Calculated properties

Task: estimate the DFT-PBEsol result for Cl2N2Pb2Si (space group C2/m, No. 12) (pressurized to 2 GPa).
Answer: volume per atom 19 Å³/atom

Q: What does DFT-PBEsol give for ordered Hf0.5Zr0.5O2 (space group P-4m2, No. 115) (+4.5% equibiaxial strain in (001))?
A: The E_strain is 74.22 meV atom⁻¹ and the average in-plane normal stress (+ tensile, − compressive) is 22.88 GPa.

Q: What does MACE-MPA-0 (machine-learned potential) give for HfNb2CN2 (space group P-3m1)?
A: The volume per atom is 11 Å³/atom.

Q: What does DFT (LDA) give for AlB5N6 (space group P-6m2) (at 0.5 GPa)?
A: The volume per atom is 9 Å³/atom.

Q: What does PET-MAD-S 1.6 (machine-learned potential) give for Sr2SnTiO6 (space group P4/mmm)?
A: The volume per atom is 13 Å³/atom.

Q: What does optB88-vdW give for gamma-GaSe (space group R3m) (+2% biaxial strain in the (0001) plane)?
A: The volume per atom is 27 Å³/atom.
When unstrained GaSe (P63/mmc) is measured, the volume is 24.24 Å³/atom (diffraction).

Task: estimate the PET-OMat-S (machine-learned potential) result for the Ni-Fe compound NiFe (space group Cm, No. 8) (+1% equibiaxial strain in (001)).
Answer: volume per atom 11 Å³/atom
Measurements on unstrained NiFe (P4/mmm) find a volume of 11.49 Å³/atom (diffraction).

Task: estimate the MS2 result for ZnTe (space group F-43m) (remark: without LO-TO splitting).
Answer: highest Γ-point phonon frequency 182 cm-1
When ZnTe (F-43m) is measured, the highest zone-centre phonon is 177 cm⁻¹ (zinc blende, single crystal, 300 K, off-resonance Raman).